First-principles data

According to r²SCAN+rVV10, NaAlSiTe4 (space group I-4) has a V/N of 32.9 Å3/atom.
Measurements on As2BaNi2 (I4/mmm) find a plasma energy of 4.33 eV (roughly, in the basal plane, from the sum rule up to 7,500 cm⁻¹, at 300 K, by optical reflectance, on a single crystal). According to r²SCAN, from the optical spectrum, ThCr2Si2-type As<sub>2</sub>BaNi<sub>2</sub> has an intraband plasma frequency of 4.54 eV.
According to Boltzmann equation in PET-MAD, on a structure that the potential relaxed and DFT didn't, rhombohedral O<sub>3</sub>Sc<sub>2</sub> (space group R-3c) (temperature: 300) has an off-diagonal share of the lattice thermal conductivity at 300 K in an MLIP-based BTE calculation of 4 %, a proportion of heat-carrying phonon scattering due to 4-phonon interactions at 300 K (Peierls-Boltzmann equation, machine-learning force field) of 4 % and a Λ at κ<sub>cum</sub>/κ<sub>L</sub> = 0.5 (MLP-based phonon BTE, 300 K) of 44.2 nm.
At the r²SCAN, from the optical spectrum level, Li4Pd3Bi3 (space group I-4m2) shows an intraband plasma frequency of 5.97 eV.